Computed values

With PBE, we obtain for PtNi3 in C2/m a lattice parameter a of 8.571 angstrom, a unit cell dimension b of 2.648 angstrom, a lattice parameter c of 8.831 angstrom, a density ρ of 12.57 g/cm3, an average nearest-neighbor distance of 2.486 angstrom and a conventional-cell β of 101.9 °. With PBE, we obtain for Ho₂Rh₆Co₆P₇ in P-3 a lattice parameter a of 9.356 angstrom and a lattice parameter c of 3.729 angstrom. Calculations on Na₆ZnSn₂ in C2/m (under biaxial strain of -0.8% in the (010) plane) with r2SCAN yield a lattice parameter a of 9.921 angstrom, a unit cell dimension b of 5.459 angstrom, a lattice parameter c of 9.211 angstrom, a density ρ of 2.963 g/cm3, an average nearest-neighbor distance of 2.961 angstrom and a distance from zinc to the closest atom in its first coordination shell of 2.558 angstrom. Experimentally, Na6ZnSn2 (C2/m) has a = 10.077, b = 5.473, c = 9.316 Å (single crystal, 293 K, single-crystal X-ray diffraction, on the paper's own axes). With PBEsol, we obtain for ordered Ta₀.₅Nb₀.₅N in P-6 a lattice parameter a of 5.186 angstrom, a lattice parameter c of 5.783 angstrom, a density ρ of 11.16 g/cm3 and an average nearest-neighbor distance of 2.074 angstrom. Calculations on Sc₃YAl₂N₆ in Cm with PBEsol yield a lattice parameter a of 11.49 angstrom, a unit cell dimension b of 3.480 angstrom, a lattice parameter c of 7.814 angstrom, a density ρ of 3.857 g/cm3, an average nearest-neighbor distance of 1.991 angstrom and a conventional-cell β of 94.52 °. With PBEsol, we obtain for WCrB₈ in C2/m (under biaxial strain of +1.6% in the (010) plane) a lattice parameter a of 7.559 angstrom, a unit cell dimension b of 2.884 angstrom, a lattice parameter c of 7.525 angstrom, a density ρ of 6.599 g/cm3, an average nearest-neighbor distance of 1.859 angstrom and a distance from boron to the closest atom in its first coordination shell of 1.767 angstrom. Calculations on EuGe₂ (europium digermanide) in P6/mmm with LDA yield a lattice parameter a of 4.281 angstrom, a lattice parameter c of 4.024 angstrom, a density ρ of 7.727 g/cm3 and an average nearest-neighbor distance of 2.710 angstrom. In experiments on EuGe2 (hexagonal, EuGe2 type, P-3m1), the density is 6.67 g/cm³ (pycnometry). With LDA, we obtain for wurtzite gallium monoarsenide (-0.75% [11-20] uniaxial strain) a lattice parameter a of 3.969 angstrom, a lattice parameter c of 6.551 angstrom, a density ρ of 5.403 g/cm3, an average nearest-neighbor distance of 2.430 angstrom, a distance from arsenic to the closest atom in its first coordination shell of 2.430 angstrom and a maximum first-shell As–neighbour separation r_max of 2.446 angstrom. Experiment gives unstrained GaAs (P63mc) a = 3.989, c = 6.564 Å (powder). Experiment gives unstrained GaAs (zincblende, F-43m) a density of 5.31 g/cm³ (300 K). Calculations on HfTaC₂ in R-3m with PBE yield a lattice parameter a of 3.220 angstrom, a lattice parameter c of 15.84 angstrom, a density ρ of 13.43 g/cm3 and an average nearest-neighbor distance of 2.265 angstrom. Experiment gives Ta0.5Hf0.5C (alloy, rock salt, Fm-3m) a density of 13.6 g/cm³ (X-ray diffraction). Calculations on ScTaO₄ (scandium orthotantalate) in P-4m2 (at 10 gigapascals) with PBEsol yield a lattice parameter a of 3.446 angstrom, a lattice parameter c of 5.029 angstrom, a density ρ of 8.061 g/cm3, an average nearest-neighbor distance of 2.007 angstrom, a distance from tantalum to the closest atom in its first coordination shell of 1.975 angstrom and a maximum first-shell Ta–neighbour separation r_max of 1.975 angstrom. With PBEsol, we obtain for zinc-blende indium mononitride a lattice parameter a of 4.978 angstrom, a density ρ of 6.937 g/cm3 and an average nearest-neighbor distance of 2.156 angstrom. As measured, it has a = 4.98 Å (3C, 298 K) and a density of 6.97 g/cm³ (cubic, X-ray). With PBEsol, we obtain for ordered Hf₀.₅Ti₀.₅Si₂ in Amm2 (-1% [100] uniaxial strain) a lattice parameter a of 3.561 angstrom, a unit cell dimension b of 3.595 angstrom, a lattice parameter c of 13.93 angstrom, a density ρ of 6.308 g/cm3, an average nearest-neighbor distance of 2.512 angstrom and a distance from hafnium to the closest atom in its first coordination shell of 2.646 angstrom.